Simulation summary

Stillinger-Weber (force field) run on monoclinic ordered Cd₀.₅Hg₀.₅Se₀.₅Te₀.₅ [#6], +0.8% uniaxial strain along [001] finished: strain energy per atom = 0.333 meV atom⁻¹, uniaxial stress (+ tensile, − compressive) = 0.442 GPa
DFT (r2SCAN) run on orthorhombic ordered Sn₀.₅Ge₀.₄Si₀.₁ [#44], at 4 GPa finished: min. optical phonon freq. at Γ (imag. as negative) = 32.02 cm-1
HISS run on Cd4ZnS4Se [R3m] finished: calculated band-gap energy = 2.54 eV
PET-OMAD-S (machine-learned potential) run on cubic ordered NaCaAs₀.₂₅P₀.₇₅ [#215] finished: volume per atom = 25.7 A^3/atom
GAM run on tetragonal SnAgY₂ [#123] (remark: doubtful: it relaxed to a cell whose proportions differ from the given one's by over 8%) finished: resistivity–mean free path product in the basal plane = 16.88 10⁻¹⁶ Ω m², ρ × λ parallel to the c axis = 21.07 10⁻¹⁶ Ω m²
PET-OMAD-S (machine-learned potential) run on PbGeSi4 [P3m1] finished: min. optical phonon freq. at Γ (imag. as negative) = 39.07 cm-1, average lattice thermal conductivity at 300 K = 16.34 W/m-K, κL perpendicular to c at 300 K = 20.40 W/m-K, c-axis κ_lat at 300 K = 8.235 W/m-K, orientation-averaged phonon thermal conductivity at 300 K for isotopically pure material = 17.32 W/m-K
DFT (LDA) run on rhombohedral ordered Hf₀.₅Zr₀.₅RhP [#160] finished: volume per atom = 16.9 A^3/atom
PET-OMAD-S (machine-learned potential) run on monoclinic HfSnSi₂O₈ [#12] (remark: without LO-TO splitting) finished: highest optical phonon frequency at Γ = 841 cm-1
HISS run on NiZnTe [P4/nmm] finished: calculated band-gap energy = 0.00 eV
WC run on hexagonal WCoN₂ [#186] (remark: not the ground state) finished: near-Fermi-level density of states (DOS, window half-width ≈ 0.2 eV) = 0.820 states/eV per atom, near-EF spin polarization = -54.65 %, highest spin magnetic moment among all atomic sites = 2.068 Bohr magnetons
DFT-PBEsol run on tetragonal ordered Sn₀.₂Si₀.₈C [#119] finished: min. optical phonon freq. at Γ (imag. as negative) = 139.0 cm-1
WC run on CsAuF4 [Immm] finished: E_form = -1.82 eV atom⁻¹
hybrid DFT (HSE06) run on tetragonal SrTe₃ [#127] (remark: doubtful: the cell's symmetry or starting geometry may have kept it from a lower structure) finished: crystal density = 6.017 g/cc, mean nearest-neighbour (NN) spacing = 3.139 Å, cell parameter a = 7.918 Å, lattice constant c = 4.141 Å, average first-shell bond length around the Te site = 3.006 Å
DFT (r2SCAN) run on trigonal Ag₂Cu₂MgSr [#164] finished: volume per atom = 20.6 A^3/atom
DFT-PBEsol run on antiperovskite SnSr₃O, -1.2% biaxial strain in the (001) plane (remark: without LO-TO splitting) finished: highest optical phonon frequency at Γ = 267 cm-1
DFT-PBEsol run on monoclinic Zr₆C₃N₂ [#12] finished: calculated band-gap energy = 0.00 eV
PET-OMAD-S (machine-learned potential) run on hexagonal GaCdBa [#194] (remark: without LO-TO splitting) finished: highest optical phonon frequency at Γ = 138 cm-1
r2SCAN+rVV10 run on trigonal Al₂Mg₂Te₄Se [#164], +1% uniaxial strain along [1-100], other dimensions held finished: calculated Eg^dir = 1.400 eV
DD-RSH-CAM run on hexagonal BiSeBr [#186] finished: calculated Eg^dir = 2.232 eV [measured: BiSeBr (Pnma): smallest direct gap = 1.54 eV (film, room-temperature photoluminescence peak)]
PET-OMAD-S (machine-learned potential) run on cubic Ni₅Sc [#216], +1.6% biaxial strain in the (111) plane finished: min. optical phonon freq. at Γ (imag. as negative) = 96.26 cm-1
SG4 run on Zn2Sn2As3Sb [C2] finished: volume per atom = 26.3 A^3/atom
DFT (r2SCAN) run on trigonal ordered ZnS₀.₅Se₀.₅ [#156], -0.5% biaxial strain in the (0001) plane finished: average lattice thermal conductivity at 300 K = 17.82 W/m-K, κL perpendicular to c at 300 K = 18.22 W/m-K, c-axis κ_lat at 300 K = 17.01 W/m-K, orientation-averaged phonon thermal conductivity at 300 K for isotopically pure material = 18.75 W/m-K
hybrid DFT (HSE06) run on Cs2ZrF6 [P-3m1] finished: volume per atom = 20.5 A^3/atom [measured: volume = 19.81 Å³/atom (diffraction)]
AFQMC run on MgOF [C2/m] finished: E_coh per atom = 4.514 eV atom⁻¹